Simulation summary

compound  symmetry  system  functional  remark  result  expt.
triclinic ordered InSe0.5S0.5  P-1, #2  -  PBE+D3  -  CBM effective mass 0.25 m_0  -
hexagonal VSn2  P6422, #181  +3.6% uniaxial strain along [0001], other dimensions held  PET-OMat-S (machine-learned potential)  -  E_strain 11.89 meV/atom; uniaxial tensile stress (negative in compression) 5.159 GPa  -
TaCoAl2  Fmmm  -  GGA-PBEsol  -  density of electronic states g(E) within roughly 0.4 eV on either side of the Fermi level 0.928 states/eV per atom; maximum atom-resolved spin moment 0.997 μB  -
monoclinic zirconium tetrachloride  P2/c, #13  +2.25% shear strain between [010] and [001]  HSE06@PBE  -  calculated bandgap energy 5.16 eV  -
In5Sn  R32  +2% biaxial strain in the (0001) plane  r2SCAN+rVV10+SOC  doubtful: the k-mesh, or the interpolation on it, may be too coarse  density of electronic states g(E) within roughly 0.2 eV on either side of the Fermi level 0.480 states/eV per atom  -
MoWS4  P-6m2  +1% biaxial strain in the (0001) plane  LDA  -  lowest q = 0 optical phonon frequency ν_opt (minus sign if imaginary) 31.72 cm^-1  -
rhombohedral EuZnS2  R-3m, #166  -  GGA-PBE  doubtful  density of electronic states g(E) within roughly 0.2 eV on either side of the Fermi level 0.336 states/eV per atom; spin polarization near the Fermi level 95.05 %  -
orthorhombic MgZn2O3  Cmc21, #36  +2% biaxial strain in the (010) plane  rigid-ion Morse (force field)  -  average volume per atom 12.0 Å3/atom  -
hexagonal Co3Ag  P-6m2, #187  on the lattice of Co3Pd  GGA-PBEsol  -  ħω_p,c 4.934 eV; direction-averaged ρλ 7.924 10⁻¹⁶ Ω m²; product of resistivity and electron mean free path in the ab plane 7.004 10⁻¹⁶ Ω m²; ρ0λ along c 10.75 10⁻¹⁶ Ω m²  -
silicon phosphide  -  two-dimensional (2D) nanosheet, -1% biaxial strain in its plane  HSE06@PBE  -  VBM depth below vacuum 6.21 eV  -
tetragonal Co2OSeI2  P4mm, #99  -  LDA  doubtful: it includes the strain energy of another functional's geometry  heat of formation -0.48 eV atom⁻¹  -
orthorhombic ordered InTe0.5S0.5  Fmmm, #69  -0.5% biaxial strain in the (001) plane  r²SCAN  -  calculated Eg^dir 0.201 eV  -
tetragonal Cs2AuInCl6  P4/mmm, #123  -  GGA-PBEsol  -  mass density 4.605 g/cm³; average nearest-neighbor distance 2.746 Å; length of lattice vector a 5.140 Å; cell length c 10.79 Å; average of the 2 shortest interatomic distances from the Cl site 2.612 Å  -
GeBi2Te4  -  two-dimensional (2D) nanosheet  WC  doubtful  E_vac − E_CBM 4.37 eV  -
monoclinic CuAlSSe  Cc, #9  -  GGA-PBEsol  -  average volume per atom 19.7 Å3/atom  -
tetragonal calcium fluoride  P42/mnm, #136  +3.6% biaxial strain in the (001) plane  PW91  -  average volume per atom 16.9 Å3/atom  unstrained CaF2 (Fm-3m): volume = 13.50 Å³/atom (100 K, diffraction)
tetragonal ordered BaSe0.5S0.5  P4/mmm, #123  +2.4% biaxial strain in the (001) plane  GGA-PBEsol  -  length of lattice vector a 4.678 Å; cell length c 6.417 Å; mass density 4.560 g/cm³; average nearest-neighbor distance 3.209 Å; shortest S–neighbor distance in the first coordination shell 3.209 Å; longest S bond length in the first coordination shell 3.308 Å  -
hexagonal Mn5Si3  P63/mcm, #193  +2% uniaxial strain along [11-20]  MACE-MPA-0 (machine-learned potential)  -  average volume per atom 11.9 Å3/atom  unstrained Mn5Si3 (P63/mcm): volume = 12.44 Å³/atom (diffraction)
tetragonal Zr2N2O  I4/mmm, #139  -  GGA-PBEsol  -  lowest q = 0 optical phonon frequency ν_opt (minus sign if imaginary) 160.7 cm^-1  -
monoclinic ordered Ta0.25Nb0.75P  Pm, #6  +0.5% uniaxial strain along [001]  r²SCAN  -  density of electronic states g(E) within roughly 0.2 eV on either side of the Fermi level 0.636 states/eV per atom  -
monoclinic ordered GaP0.5As0.5  Cm, #8  -  PET-MAD-S 1.6 (machine-learned potential)  -  heat of formation -0.48 eV atom⁻¹  -
monoclinic ordered Mg0.25Cd0.5Zn0.25S  Pm, #6  +1.2% biaxial strain in the (001) plane  GGA-PBEsol  without LO-TO splitting  maximum zone-center phonon frequency (no LO-TO splitting) 327 cm^-1  -
chromium sulfide bromide  -  two-dimensional (2D) nanosheet, +1.2% uniaxial strain in its plane, at right angles to a shortest lattice vector  GGA-PBE  -  VBM depth below vacuum 5.92 eV  -
orthorhombic Ga2AlAs2Sb  Imm2, #44  -0.75% uniaxial strain along [100]  r²SCAN  -  calculated Eg^dir 0.835 eV  -
MgZn3O4  P3m1  -  r²SCAN  -  average volume per atom 11.8 Å3/atom  -
monoclinic Ge2SnN4  P21/m, #11  -  GGA-PBEsol  -  average volume per atom 13.7 Å3/atom  -
rutile iron(II) fluoride  -  +1% biaxial strain in the (001) plane  HSE  -  calculated Eg^dir 3.922 eV; maximum atom-resolved spin moment 3.726 μB  unstrained FeF2 (rutile, P42/mnm): ordered moment = 4.05 μB (powder, for Fe, neutron diffraction)
orthorhombic ordered ZnS0.2Se0.6Te0.2  Imm2, #44  -  LDA  -  CBM effective mass 0.10 m_0  -
trigonal VWN2  P3m1, #156  -  GGA-PBEsol  -  mass density 9.837 g/cm³; average nearest-neighbor distance 1.890 Å; length of lattice vector a 2.982 Å; cell length c 5.759 Å; average of the 4 shortest interatomic distances from the V site 1.868 Å  -
tetragonal SiHfCN  P4/mmm, #123  -  GGA-PBEsol  -  average volume per atom 11.0 Å3/atom  -
orthorhombic Mn3Fe3Ga2  Amm2, #38  +3% biaxial strain in the (010) plane  LDA  -  density of electronic states g(E) within roughly 0.2 eV on either side of the Fermi level 1.112 states/eV per atom; spin polarization near the Fermi level 29.25 %; maximum atom-resolved spin moment 1.710 μB  -
Na3OI  Pm-3m  +1.2% biaxial strain in the (001) plane  SevenNet-0 (machine-learned potential)  -  average volume per atom 21.5 Å3/atom  -